## CsK2 in P63/mmc
PW91 results
cell volume per atom: 72 Å3/atom
experiment: volume = 87.50 Å³/atom (diffraction)

## Bi₂SnP₂I₂ in R3m, rhombohedral, at 1.5 GPa
PBE+D3(BJ) results
cell volume per atom: 28 Å3/atom